Calculated properties

Within HSE06@PBE, a neutral H interstitial in CsHgF3 (space group P4/mmm) (under +2% of biaxial strain in the (001) plane, 30-atom cell) is found to have a calculated widest gap near the Fermi level of 2.359 eV, a calculated gap between filled and empty levels of 2.359 eV, a net spin moment of the cell of 1 μB and a largest spin moment on one atom of 0.249 μB.

Within HSE06@PBE, mercury at the cadmium position (site 2 of 2) in Cd1 S2 Zn1 (space group P3m1) (1 in 8) is found to have a calculated widest gap near the Fermi level of 2.043 eV and a calculated gap between filled and empty levels of 2.043 eV.

Ge1 Si3 (space group R3m) (under +1% of biaxial strain in the (0001) plane ({111} on the underlying cubic axes)) was studied in PW91, where its calculated widest gap near the Fermi level equals 0.549 eV and its calculated gap between filled and empty levels equals 0.549 eV.

A neutral S vacancy (site 1 of 6) in MgZn2S3 (space group Cm) (36-atom cell) was studied in GGA-PBE, where its calculated widest gap near the Fermi level equals 1.719 eV and its calculated gap between filled and empty levels equals 1.719 eV.

Carbon at the nitrogen position (site 2 of 2) in beta-Si₃N₄ (12.5% C) was studied in PBE+D3(BJ), where its calculated widest gap near the Fermi level equals 2.848 eV and its calculated gap between filled and empty levels equals 0.111 eV. When undoped Si3N4 (amorphous) is measured, the band gap is 5.0 eV (stoichiometric).

Within GGA-PBE, a neutral vacant oxygen site in rutile TiO₂ (48-atom cell) (remark: doubtful: the moment doesn't fit the electron count, so bands are partly filled on this k-mesh) is found to have a calculated widest gap near the Fermi level of 1.940 eV and a calculated gap between filled and empty levels of 0.000 eV. When undoped TiO2 (rutile, P42/mnm) is measured, the band gap is 3.0 eV.

Ga1 In3 S1 Se3 (space group P3m1) (under -2% of biaxial strain in the (0001) plane (on the ordered crystal's own axes)) was studied in HSE, where its calculated widest gap near the Fermi level equals 1.672 eV and its calculated gap between filled and empty levels equals 1.672 eV.

Within PBEsol0, Ge3 N8 Si3 (space group P6̄) is found to have a calculated widest gap near the Fermi level of 5.380 eV and a calculated gap between filled and empty levels of 5.380 eV.

Iodine at the sulfur position in Co2 Mg1 S4 (space group Fd3̄m) (1 in 16) was studied in HSE, where its calculated widest gap near the Fermi level equals 0.447 eV and its largest spin moment on one atom equals 0.490 μB.

KRbSn2O3 (space group R-3m) was studied in GGA-PBEsol, where its calculated widest gap near the Fermi level equals 1.011 eV and its calculated gap between filled and empty levels equals 1.011 eV.

Within rev-vdW-DF2, a neutral W-on-Se antisite in WSSe (space group P-6m2) (24-atom cell) (remark: doubtful: the moment doesn't fit the electron count, so bands are partly filled on this k-mesh) is found to have a calculated widest gap near the Fermi level of 0.298 eV and a calculated gap between filled and empty levels of 0.000 eV. Measurements on WSSe (P3m1) find an optical gap of 1.89 eV (film, 1 layer, 4 K, reflectance contrast and photoluminescence).

Within HSE06@PBE, As5 Ga4 In2 P1 (space group Pmm2) is found to have a calculated widest gap near the Fermi level of 1.020 eV and a calculated gap between filled and empty levels of 1.020 eV.

Within HSE06@PBE, a neutral tellurium antisite on the sulfur site (site 1 of 2) in a sheet of In4 S2 Se1 Te1 (32-atom cell) is found to have a calculated widest gap near the Fermi level of 2.094 eV and a calculated gap between filled and empty levels of 2.094 eV.

A neutral aluminum antisite on the indium site (site 2 of 2) in Al1 As5 Ga2 In2 (space group Cm) (30-atom cell) was studied in PBE0, where its calculated widest gap near the Fermi level equals 1.281 eV and its calculated gap between filled and empty levels equals 1.281 eV.

CdZn3O4 (space group P3m1) was studied in HSE06@PBE, where its calculated widest gap near the Fermi level equals 1.766 eV and its calculated gap between filled and empty levels equals 1.766 eV. In the lab, CdZn3O4 (alloy, P63mc) shows a band gap of 2.46 eV (film, near-band-edge luminescence).

Cl3 Sc1 (space group R3̄) (under +1.5% of biaxial strain in the (0001) plane) was studied in r2SCANh, where its calculated widest gap near the Fermi level equals 4.961 eV and its calculated gap between filled and empty levels equals 4.961 eV.

Nitrogen at the oxygen position (site 2 of 2) in Ge1 O4 Si1 (space group C222₁) (1 in 16) was studied in HSE06@PBE (remark: doubtful), where its calculated widest gap near the Fermi level equals 3.047 eV.

Within HSE06@PBE, Cd2 S1 Se1 (space group P4̄m2) is found to have a calculated widest gap near the Fermi level of 1.713 eV and a calculated gap between filled and empty levels of 1.713 eV.

Fluorine at the oxygen position in Ba2 La1 O6 Ta1 (space group R3̄) (16.7% F) was studied in GGA-PBEsol, where its calculated widest gap near the Fermi level equals 3.771 eV and its calculated gap between filled and empty levels equals 0.000 eV.

Within GGA-PBE, Br1 Cl3 Na4 (space group Immm) (under -0.75% of biaxial strain in the (100) plane) is found to have a calculated widest gap near the Fermi level of 4.765 eV and a calculated gap between filled and empty levels of 4.765 eV.

Within PBEsol+D3(BJ), Al8As7Sb (space group C2) is found to have a calculated widest gap near the Fermi level of 1.193 eV and a calculated gap between filled and empty levels of 1.193 eV.

Within GGA-PBE, a sheet of CdSnCl6 is found to have a calculated widest gap near the Fermi level of 2.991 eV and a calculated gap between filled and empty levels of 2.991 eV.

A neutral indium antisite on the gallium site (site 3 of 3) in As5 Ga3 In2 (space group Cm) (40-atom cell) was studied in HSE06+D4, where its calculated widest gap near the Fermi level equals 0.669 eV and its calculated gap between filled and empty levels equals 0.669 eV. In the lab, Ga0.6In0.4As (alloy, F-43m) shows a band gap of 0.9 eV (polycrystal, direct, n-type, extrapolated to 0 K, optical absorption).

Within HSEsol, carbon at the nitrogen position (3-fold site) in N4 Nb2 S1 Se1 Y2 (space group P6̄m2) (25% C) is found to have a calculated widest gap near the Fermi level of 0.398 eV, a calculated gap between filled and empty levels of 0.398 eV, a net spin moment of the cell of 1 μB and a largest spin moment on one atom of 0.314 μB.